Calculated properties

According to DFT-r2SCAN, orthorhombic LaTaO₄ ([100] axis strained uniaxially by -3%) has a lattice constant a of 3.837 Å, a lattice constant b of 14.76 Å, a lattice constant c of 5.762 Å, a density of 7.816 g/cm³, a mean distance to the nearest neighbour of 2.018 Å and a shortest distance from Ta to its first shell of neighbours of 1.891 Å. In the lab, LaTaO4 (Cmc21) shows a = 3.931, b = 14.793, c = 5.618 Å (diffraction, on the paper's own axes).

According to DFT-r2SCAN, Ba5 Ca2 Sr3 Zn2 [Imm2, orthorhombic] has a lattice constant a of 5.875 Å, a lattice constant b of 5.901 Å, a lattice constant c of 33.46 Å, a density of 3.322 g/cm³ and a mean distance to the nearest neighbour of 3.820 Å.

At the DFT-r2SCAN level, a sheet of ScSb3Se4Te2 (+2% uniaxial strain in its plane, at right angles to a shortest lattice vector) shows a lattice constant a of 4.050 Å, a lattice constant b of 7.296 Å, a mean distance to the nearest neighbour of 2.783 Å, a height between the outermost atoms of 6.822 Å, a shortest distance from Se to its first shell of neighbours of 2.678 Å and a longest distance from Se to its first shell of neighbours of 3.276 Å.

According to DFT-r2SCAN, Mo1 N1 Ta1 [P4/nmm, tetragonal] has a lattice constant a of 3.081 Å, a lattice constant c of 7.830 Å, a density of 13.00 g/cm³, a mean distance to the nearest neighbour of 2.196 Å, a shortest distance from N to its first shell of neighbours of 2.191 Å and a longest distance from N to its first shell of neighbours of 2.269 Å. Experiment gives Mo1 N1 Ta1 (P4/nmm) a = 3.081, c = 7.8 Å (Z phase, filled θ-CuTi type).

At the DFT-PBEsol level, Fe3 Mn2 Ni5 [P4/mmm, tetragonal] shows a lattice constant a of 2.447 Å, a lattice constant c of 17.78 Å, a density of 8.902 g/cm³ and a mean distance to the nearest neighbour of 2.447 Å.

According to DFT-r2SCAN, Ta5Nb4 [Fmmm] (-2.25% uniaxial strain along [010]) has a lattice constant a of 4.708 Å, a lattice constant b of 9.693 Å, a lattice constant c of 14.14 Å, a density of 13.13 g/cm³, a mean distance to the nearest neighbour of 2.840 Å and a shortest distance from Ta to its first shell of neighbours of 2.840 Å.

At the HSE06+D3 level, C₆H₁₀Cl₄N₄Pt [P-1, triclinic] (pressure: 0.5 GPa) shows a lattice constant a of 7.004 Å, a lattice constant b of 7.064 Å, a lattice constant c of 7.205 Å, a density of 2.564 g/cm³, a mean distance to the nearest neighbour of 1.273 Å and a shortest distance from Cl to its first shell of neighbours of 2.073 Å. Experiment gives C6H10Cl4N4Pt (P-1) a = 7.022 Å (293 K, powder X-ray diffraction, on the paper's own axes).

According to HSE06+D3, O1-NiO2 [P-3m1] (+0.8% uniaxial strain along [1-100]) has a lattice constant a of 2.776 Å, a density of 4.950 g/cm³, a mean distance to the nearest neighbour of 1.847 Å, a shortest distance from Ni to its first shell of neighbours of 1.847 Å, a longest distance from Ni to its first shell of neighbours of 1.852 Å and a mean transverse strain of -0.115 %.

At the DFT-PBEsol level, Au1 Cl6 Cs2 Cu1 [I4/mmm, tetragonal] shows a lattice constant a of 7.096 Å, a lattice constant c of 10.69 Å, a density of 4.558 g/cm³ and a mean distance to the nearest neighbour of 2.550 Å.

At the DFT-r2SCAN level, As2 Cu1 La1 Na1 Ni1 [P-6m2, hexagonal] ((0001) plane strained biaxially by +0.8%) shows a lattice constant a of 4.129 Å, a lattice constant c of 16.66 Å, a density of 5.859 g/cm³, a mean distance to the nearest neighbour of 2.616 Å, a shortest distance from La to its first shell of neighbours of 3.043 Å and a longest distance from La to its first shell of neighbours of 3.278 Å.

According to DFT-r2SCAN, Pd2BiTe [P-6m2] (-2.4% uniaxial strain along [1-100]) has a lattice constant a of 4.186 Å, a lattice constant c of 5.716 Å, a density of 10.32 g/cm³, a mean distance to the nearest neighbour of 2.814 Å, a shortest distance from Te to its first shell of neighbours of 2.813 Å and a longest distance from Te to its first shell of neighbours of 2.831 Å.

According to DFT-r2SCAN, La1 Li2 Na1 P2 [P-3m1, trigonal] has a lattice constant a of 4.320 Å, a lattice constant c of 7.078 Å, a density of 3.451 g/cm³ and a mean distance to the nearest neighbour of 2.686 Å.

According to DFT-r2SCAN, La2BiAs [P4/mmm] (at 0.5 GPa) has a lattice constant a of 4.540 Å, a lattice constant c of 6.426 Å, a density of 7.041 g/cm³, a mean distance to the nearest neighbour of 3.211 Å, a shortest distance from As to its first shell of neighbours of 3.211 Å and a longest distance from As to its first shell of neighbours of 3.213 Å.

At the DFT-HSE06 level, Ge1 Hg2 Te4 [I-4, tetragonal] shows a lattice constant a of 6.159 Å, a lattice constant c of 12.35 Å, a density of 6.977 g/cm³, a mean distance to the nearest neighbour of 2.677 Å, a shortest distance from Te to its first shell of neighbours of 2.606 Å and a longest distance from Te to its first shell of neighbours of 2.866 Å.

According to r2SCAN+D3(BJ), C6H8Cl6Cu2N4 [P-1] (-0.8% biaxial strain in the (001) plane) (remark: not the ground state) has a lattice constant a of 3.779 Å, a lattice constant b of 9.074 Å, a lattice constant c of 10.74 Å, a density of 2.411 g/cm³, a mean distance to the nearest neighbour of 1.430 Å and a shortest distance from Cl to its first shell of neighbours of 2.062 Å. When C6H8Cl6Cu2N4 (P-1) is measured, a = 3.878, b = 9.271, c = 10.716 Å (single crystal, 293 K, single-crystal X-ray diffraction, on the paper's own axes).

According to DFT-HSE06, Li2AgF3 [P-3m1] (at 3 GPa) has a lattice constant a of 2.912 Å, a lattice constant c of 7.997 Å, a density of 5.054 g/cm³, a mean distance to the nearest neighbour of 2.081 Å, a shortest distance from F to its first shell of neighbours of 2.002 Å and a longest distance from F to its first shell of neighbours of 2.024 Å.

At the DFT-HSE06 level, Ba2BiTaO6 [C2/m] (-1.5% uniaxial strain along [010]) shows a lattice constant a of 10.46 Å, a lattice constant b of 5.947 Å, a lattice constant c of 6.131 Å, a density of 8.108 g/cm³, a mean distance to the nearest neighbour of 2.166 Å and a shortest distance from Ta to its first shell of neighbours of 1.989 Å.

At the r2SCAN+D3(BJ) level, C₁₂H₁₁Cl₃CoN₆ [P-1, triclinic] (pressure: 3 GPa) shows a lattice constant a of 6.170 Å, a lattice constant b of 9.524 Å, a lattice constant c of 11.81 Å, a density of 2.020 g/cm³, a mean distance to the nearest neighbour of 1.243 Å and a shortest distance from Cl to its first shell of neighbours of 2.011 Å. When C12H11Cl3CoN6 (P-1) is measured, a = 6.717, b = 9.674, c = 12.513 Å (single crystal, 100 K, single-crystal X-ray diffraction, on the paper's own axes).

According to DFT-r2SCAN, SiSn [P3m1] has a lattice constant a of 4.248 Å, a lattice constant c of 34.78 Å, a density of 4.484 g/cm³, a mean distance to the nearest neighbour of 2.601 Å, a shortest distance from Si to its first shell of neighbours of 2.599 Å and a longest distance from Si to its first shell of neighbours of 2.619 Å.

According to DFT-r2SCAN, Ga4 In3 P3 Sb4 [R3m, rhombohedral] (pressure: 6 GPa) has a lattice constant a of 4.130 Å, a lattice constant c of 71.89 Å, a density of 5.645 g/cm³, a mean distance to the nearest neighbour of 2.489 Å, a shortest distance from Ga to its first shell of neighbours of 2.312 Å and a longest distance from Ga to its first shell of neighbours of 2.588 Å.

According to DFT-HSE06, ordered AlAs₀.₃₇₅Sb₀.₆₂₅ [R3m, rhombohedral] (pressure: 8 GPa) has a lattice constant a of 4.087 Å, a lattice constant c of 80.34 Å, a density of 4.499 g/cm³, a mean distance to the nearest neighbour of 2.480 Å, a shortest distance from Sb to its first shell of neighbours of 2.541 Å and a longest distance from Sb to its first shell of neighbours of 2.574 Å.

At the DFT-PBEsol level, Au6 Cu1 V1 [P4/mmm, tetragonal] shows a lattice constant a of 4.053 Å, a lattice constant c of 7.972 Å, a density of 16.44 g/cm³ and a mean distance to the nearest neighbour of 2.836 Å.

At the DFT-r2SCAN level, Ba2 Cu1 Pt1 [R3m, rhombohedral] ((0001) plane strained biaxially by -1.5%) shows a lattice constant a of 4.430 Å, a lattice constant c of 25.52 Å, a density of 6.127 g/cm³, a mean distance to the nearest neighbour of 2.916 Å, a shortest distance from Pt to its first shell of neighbours of 2.557 Å and a longest distance from Pt to its first shell of neighbours of 2.557 Å.

According to DFT-PBEsol, Co3 Y1 [R-3m, rhombohedral] ([0001] axis strained uniaxially by +2.4%) has a lattice constant a of 4.864 Å, a lattice constant c of 24.62 Å, a density of 7.871 g/cm³, a mean distance to the nearest neighbour of 2.527 Å, a shortest distance from Co to its first shell of neighbours of 2.415 Å and a longest distance from Co to its first shell of neighbours of 2.541 Å. Experiment gives unstrained Co3 Y1 (R-3m) a = 5.02, c = 24.4 Å (diffraction).

At the DFT-HSE06 level, MgHg2Zn3Te6 [Pmm2] (at 3 GPa) shows a lattice constant a of 4.385 Å, a lattice constant b of 4.393 Å, a lattice constant c of 18.66 Å, a density of 6.408 g/cm³, a mean distance to the nearest neighbour of 2.665 Å and a shortest distance from Te to its first shell of neighbours of 2.623 Å.

At the rev-vdW-DF2 level, α-CO shows a lattice constant a of 5.523 Å, a density of 1.104 g/cm³, a mean distance to the nearest neighbour of 1.142 Å and a shortest distance from C to another atom of 1.142 Å. When CO (P213) is measured, a = 5.64 Å (cubic) and the density is 1.028 g/cm³ (α, 21 K).

At the DFT-PBEsol level, N3 V1 Zr2 [Immm, orthorhombic] ([100] axis strained uniaxially by -0.5%) shows a lattice constant a of 3.112 Å, a lattice constant b of 4.466 Å, a lattice constant c of 9.359 Å, a density of 7.030 g/cm³, a mean distance to the nearest neighbour of 2.171 Å and a shortest distance from Zr to its first shell of neighbours of 2.187 Å.

According to DFT-r2SCAN, Au3 Ga4 Mg2 Sr2 Zn1 [Cm, monoclinic] has a lattice constant a of 16.79 Å, a lattice constant b of 4.434 Å, a lattice constant c of 7.691 Å, a density of 7.560 g/cm³, a mean distance to the nearest neighbour of 2.751 Å and a β of the conventional cell of 117.3 °.

According to DFT-r2SCAN, InGa3PAs3 [P3m1] has a lattice constant a of 4.031 Å, a lattice constant c of 13.36 Å, a density of 5.120 g/cm³ and a mean distance to the nearest neighbour of 2.465 Å.

At the DFT-r2SCAN level, B1 Fe6 P2 [P-62m, hexagonal] (in the ferromagnetic phase) shows a lattice constant a of 5.960 Å, a lattice constant c of 3.050 Å, a density of 7.219 g/cm³ and a mean distance to the nearest neighbour of 2.226 Å.

According to DFT-r2SCAN, Ba2 In7 Sn1 [P-4m2, tetragonal] (pressure: 1 GPa) has a lattice constant a of 5.040 Å, a lattice constant c of 11.79 Å, a density of 6.639 g/cm³, a mean distance to the nearest neighbour of 3.071 Å, a shortest distance from Ba to its first shell of neighbours of 3.830 Å and a longest distance from Ba to its first shell of neighbours of 3.882 Å.

At the DFT-r2SCAN level, Al5 Co4 Ru1 [Cmmm, orthorhombic] shows a lattice constant a of 4.030 Å, a lattice constant b of 20.15 Å, a lattice constant c of 2.883 Å, a density of 6.692 g/cm³, a mean distance to the nearest neighbour of 2.447 Å and a shortest distance from Ru to its first shell of neighbours of 2.478 Å.